Calculations on Pt₂GeSi [Pmc2₁, orthorhombic] ((001) biaxial strain, ε = -1.5%) with r²SCAN yield a longest distance from Pt to its first shell of neighbours of 3.009 Å and a strain normal to the (001) plane of 1.670 %. With MACE-MPA-0 (machine-learned potential), we obtain for Ni4GeSi [Pmmn] (+0.8% uniaxial strain along [010]) a volume of 11.5 Å³ per atom. Calculations on fluorite-type SrF₂ ((110) biaxial strain, ε = -2%) with PBEsol yield an energy relative to the unstrained cell of 5.896 meV/atom and a mean in-plane stress, positive in tension of -2.705 GPa. Calculations on TiMg₂GeO₆ [R3, rhombohedral] ((0001) biaxial strain, ε = +3.6%) with PBE yield a calculated smallest direct gap of 2.967 eV. With PW91, we obtain for RhNb₃ [Pm-3n, cubic] (+3% [110] uniaxial strain) a density of states within about 0.2 eV of the Fermi level of 0.806 states/eV per atom. Calculations on PdCoGe₂ [P2₁, monoclinic] ((001) biaxial strain, ε = -3%) with vdW-DF-cx yield a density of states within about 0.2 eV of the Fermi level of 0.513 states/eV per atom. Calculations on InAgTi₂ [P4mm, tetragonal] (+2% [100] uniaxial strain) with LDA yield a density of states within about 0.2 eV of the Fermi level of 0.886 states/eV per atom, a mean Fermi velocity of 2.877 10⁵ m/s, an energy relative to the unstrained cell of -3.367 meV/atom and a uniaxial stress, positive in tension of -1.823 GPa. Calculations on Sr2AlNbO6 [P4/mmm] with PBEsol yield a bulk modulus of 177 GPa. With PBE, we obtain for Pb₇C₃Ge₄ [R3m, rhombohedral] a formation energy of 0.90 eV per atom. Calculations on CaCl2-type CaBr2 [Pnnm] (-1% uniaxial strain along [010]) with PET-OMat-S (machine-learned potential) yield an energy relative to the unstrained cell of 0.162 meV/atom and a uniaxial stress, positive in tension of -0.206 GPa. Calculations on FeB-type HfSi (+2% [100] uniaxial strain, lateral dimensions fixed) with r²SCAN (remark: doubtful) yield an energy relative to the unstrained cell of 5.154 meV/atom. With LDA, we obtain for CdCaO₂ [P4/mmm, tetragonal] a density of states within about 0.2 eV of the Fermi level of 0.099 states/eV per atom. Calculations on Fe2PtNi [Pmm2] (-1% biaxial strain in the (010) plane) with EAM (force field) yield a volume of 11.6 Å³ per atom. With SevenNet-l3i5 (machine-learned potential), we obtain for Sn₂PbBaO₆ [Pmm2, orthorhombic] a formation energy of -1.77 eV per atom. With EAM (force field), we obtain for CsCl-type ZrCu ((111) biaxial strain, ε = -1.5%) (remark: without LO-TO splitting) a highest zone-center phonon of 194 cm⁻¹. In the lab, MnTe (P63/mmc) shows a band gap of 1.3 eV (roughly, an indirect gap, at liquid-helium temperature, on a bulk sample). With AM05, we obtain for MnTe [P6₃/mmc, hexagonal] a calculated band gap of 0.00 eV. With r²SCAN, we obtain for IrSrBaO₄ [I4mm, tetragonal] a volume of 14.6 Å³ per atom. Calculations on GaAl3AsSb3 [Cm] (-1% biaxial strain in the (100) plane) with PBE+D3(BJ) yield a hole mass (harmonic mean over directions) of 0.150 m_e. Calculations on Al₂SeS [P-6m2, hexagonal] with PBE+D3(BJ) yield a volume of 23.0 Å³ per atom. With r²SCAN, we obtain for Al₂ScLuO₆ [R3, rhombohedral] a volume of 9.9 Å³ per atom. As measured, unstrained BaS (rock salt, Fm-3m) has a band gap of 3.8 eV. With PBE+D3, we obtain for BaS [P63/mmc] (+2.4% uniaxial strain along [1-100]) a calculated band gap of 2.30 eV. With PBE, we obtain for GaInPt₄ [P-6m2, hexagonal] (in the unit cell of Ni₄InGa) a density of states within about 0.2 eV of the Fermi level of 0.251 states/eV per atom. With PBE, we obtain for Sn3Ge3As8 [R3] (-3% uniaxial strain along [0001]) a lowest optical phonon at the zone centre (negative if imaginary) of 34.72 cm⁻¹. In the lab, unstrained TiO2 (rutile, P42/mnm) shows a highest zone-centre phonon of 826 cm⁻¹ (Raman). With vdW-DF, we obtain for rutile (TiO₂) (strained +1.8% in shear between [110] and [001]) (remark: without LO-TO splitting) a highest zone-center phonon of 763 cm⁻¹. With r²SCAN+rVV10, we obtain for BaIn2HfO6 [P4/mmm] an electron effective mass of 0.63 electron masses. With PBE, we obtain for InYN₂ [P3m1, trigonal] an electron effective mass of 0.13 electron masses. With PBE, we obtain for Ni₃Pt₂Co₄Fe₅ [P4mm, tetragonal] (+3% [001] uniaxial strain) a volume of 12.1 Å³ per atom. With r²SCAN+D3(BJ), we obtain for WSTe [Pm] a volume of 22.3 Å³ per atom. With PBE, we obtain for VAg₄O₄ [I-4, tetragonal] ((100) biaxial strain, ε_∥ = +1%, ε_⊥ = 0) (remark: doubtful) a density of states within about 0.2 eV of the Fermi level of 0.195 states/eV per atom. Calculations on Al₂NiRu [P4/mmm, tetragonal] ((110) biaxial strain, ε = +2%) with PBE yield a density of states within about 0.2 eV of the Fermi level of 0.359 states/eV per atom and a mean Fermi velocity of 5.183 10⁵ m/s. Calculations on CuPr₂O₄ [I4/mmm, tetragonal] (strained +3.6% in shear between [100] and [001]) with LDA (VWN) yield a magnetic moment of 0.50 μB per atom. With HSE06@PBE, we obtain for Hf2ZrS6 [C2/m] a calculated smallest direct gap of 1.921 eV.